Computed values

ordered Hf0.5Zr0.5O2 (Pc), (0 1 0) slab, 5.0 Å thick layer by PBEsol -> theoretical smallest direct gap 3.520 eV
Hg1 Mg1 S4 Zn2 (R3m), (11-20) slab, 3.9 Å thick layer by r²SCAN -> theoretical smallest direct gap 2.921 eV
Au1 Ca1 Ge1 Y1 (F-43m), (1 1 0) slab, 5.0 Å thick layer by HSE06 -> theoretical smallest direct gap 0.816 eV
NaGaSi (P63/mmc) by HISS -> theoretical smallest direct gap 0.996 eV
AgInSe2 (Pna21), (010) surface, 17.1 Å film by PBEsol+D3 -> theoretical smallest direct gap 0.625 eV [experimental value: bulk AgInSe2 (chalcopyrite, I-42d): band gap = 1.24 eV]
ordered MgSe0.5Te0.5 (I-42d) by HSE06 -> theoretical smallest direct gap 3.220 eV
Ga2 Ge2 O7 (C2/m), (0 1 0) slab, 4.3 Å thick layer by HSE12 -> theoretical smallest direct gap 4.298 eV
Cd5 Hg1 Te6 (C2) by r²SCAN -> theoretical smallest direct gap 0.856 eV
Cd2OSe (Cmc21), (110) surface, 3.6 Å film by HSEsol -> theoretical smallest direct gap 2.920 eV
O8 Si1 Sr1 V2 (P-3), (10-10) slab, 4.6 Å thick layer by HISS -> theoretical smallest direct gap 4.499 eV
Ba2 Bi2 Zn1 (Cmc2_1) by HISS -> theoretical smallest direct gap 0.496 eV
Re2 S1 Se2 Te1 (P-1), two-dimensional (2D) nanosheet, 1 layer thick by rVV10 -> theoretical smallest direct gap 1.271 eV
NaAgC2 (P4/mmm), (110) surface, 15.8 Å film by PBEsol+D3(BJ) -> theoretical smallest direct gap 1.965 eV
CaZrV2O8 (I-4m2) by PBEsol -> theoretical smallest direct gap 2.492 eV
ordered Mg0.5Zn0.5S (Pnma), (0 1 0) slab, 7.3 Å thick layer by HISS (remark: doubtful: the cells may differ in a second way, such as a distortion that only some of them made, so their differences needn't come from the stated change) -> theoretical smallest direct gap 4.411 eV
F5 In1 Ti1 (Imm2), (0 1 0) slab, 8.9 Å thick layer by PBEsol -> theoretical smallest direct gap 2.435 eV
dimagnesium silicate (Fddd) by HSE06 -> theoretical smallest direct gap 6.203 eV [experimental value: Mg2SiO4 (Pnma): optical gap = 8.4 eV (optical absorption and reflectivity)]
Ag2 Cd1 Se1 Si1 Te3 (Cm) by HISS+SOC -> theoretical smallest direct gap 1.266 eV, hole mass (harmonic mean over directions) 0.248 m_e
ordered W0.6Mo0.4S2 (Cm), two-dimensional (2D) nanosheet, thickness of 2 layers by HISS -> theoretical smallest direct gap 2.206 eV
aluminum(III) oxide (Cmc2_1), (1 0 0) slab, 14.6 Å thick layer by r²SCAN -> theoretical smallest direct gap 2.558 eV [experimental value: bulk Al2O3 (α, R-3c): band gap = 8.7 eV (single crystal)]
Al1 As3 In2 (P6_3mc), (10-10) slab, 7.3 Å thick layer by HSE06 -> theoretical smallest direct gap 1.613 eV
Cl2 F2 Fr2 Hg1 (I4/mmm), (1 0 0) slab, 5.0 Å thick layer by HSE06 -> theoretical smallest direct gap 4.963 eV
F1 Ir1 S1 (P3m1), two-dimensional (2D) nanosheet, 1 layer thick by HISS -> theoretical smallest direct gap 4.143 eV
PbSe (P63/mmc), (10-10) surface, 10.9 Å film by HSE06 -> theoretical smallest direct gap 0.662 eV [experimental value: bulk PbSe (rocksalt, Fm-3m): smallest direct gap = 0.29 eV (300 K)]